* BaAl2Ga2O7 (space group P63/m), at 4.5 GPa: r2SCAN+rVV10 volume 11.8 Å³/atom
* ZrPdCuIn (space group F-43m): LAK density of states within about 0.2 eV of the Fermi level 0.385 states/eV per atom, mean Fermi velocity 4.799 10⁵ m/s
* YLaK2O4 (space group P2/m, No. 10): SevenNet-0+D3(BJ) (machine-learned potential) volume 17.2 Å³/atom
* gray As (space group R-3m), at 1 GPa: r2SCAN+D3(BJ) lattice constant a 3.752 Å, lattice constant c 10.36 Å, density 5.912 g/cm³, mean distance to the nearest neighbour 2.510 Å, shortest distance from As to its first shell of neighbours 2.510 Å, longest distance from As to its first shell of neighbours 2.510 Å; vs measured: As (grey metallic (rhombohedral), R-3m) at ambient pressure: density = 5.72 g/cm³; As (α (A7), R-3m) at ambient pressure: a = 3.76, c = 10.55 Å (hexagonal axes)
* GeH3Cl (monochlorogermane) (space group Cmc21, No. 36): rVV10 volume 15.5 Å³/atom
* BiNiNO (space group P4/nmm, No. 129), under 3 GPa pressure: DFT (PBEsol) density of states within about 0.2 eV of the Fermi level 0.253 states/eV per atom
* Al2MoC2 (space group P-6m2): PET-OMAD-S (machine-learned potential) volume 11.6 Å³/atom
* HgMg2Se2Te (space group Cmc21, No. 36): DFT (r2SCAN) theoretical smallest direct gap 1.784 eV
* Au2InSb (space group P21/m, No. 11): DFT-LDA density of states within about 0.2 eV of the Fermi level 0.445 states/eV per atom
* Ti8AgPdZn2 (space group I4/mmm), +1% uniaxial strain along [001]: HISS density of states within about 0.4 eV of the Fermi level 0.388 states/eV per atom
* Mg8SSe7 (space group P3m1, No. 156), ε_biax = -4.5% in the (0001) plane, all other strains zero: DFT (PBEsol) theoretical smallest direct gap 2.803 eV
* Bi2FeNaO6 (space group R3, No. 146): v2-sregTM theoretical band gap 0.31 eV
* Zn2MnCaBaAs2O2 (space group I4mm, No. 107): DFT (r2SCAN) volume 18.0 Å³/atom
* CdAs2 (cadmium diarsenide) (space group I4122, No. 98), (110) plane strained biaxially by +2%: WC energy relative to the unstrained cell 6.250 meV/atom, mean in-plane stress, positive in tension 1.902 GPa
* ZnSi2O5 (space group C2/c): DFT (PBEsol) volume 10.0 Å³/atom
* C2H5N3O3 (space group Cc, No. 9): r2SCAN+rVV10 volume 7.9 Å³/atom; vs measured: volume = 8.42 Å³/atom (77 K, diffraction)
* Zn2CdMgO4 (space group R3m, No. 160): DFT (PBEsol) volume 12.8 Å³/atom
* TaLa3S7 (space group Cmcm, No. 63): DFT (r2SCAN) theoretical band gap 1.48 eV
* wurtzite-stannite Cu2CdGeS4 (space group Pmn21), -1% biaxial strain in the (010) plane: hybrid DFT (HSE06) longest distance from S to its first shell of neighbours 2.547 Å, strain normal to the (010) plane 0.999 %
* TiZr2Ge6 (space group C222, No. 21): DFT (r2SCAN) bulk modulus 121 GPa
* Ba2HfGeO6 (space group P4/mmm), +1% uniaxial strain along [100]: DFT (PBEsol) volume 13.2 Å³/atom
* CoAgSn6 (space group R-3): SevenNet-0 (machine-learned potential) (remark: without LO-TO splitting) top optical phonon 202 cm-1
* CuIr6Fe (space group P4/mmm, No. 123), -3.6% axial strain in the [110] direction: DFT-LDA density of states within about 0.2 eV of the Fermi level 1.313 states/eV per atom, largest spin moment on one atom 0.015 μB
* PbPd5Sb (space group P4/mmm, No. 123): DFT (r2SCAN) energy of formation -0.37 eV/atom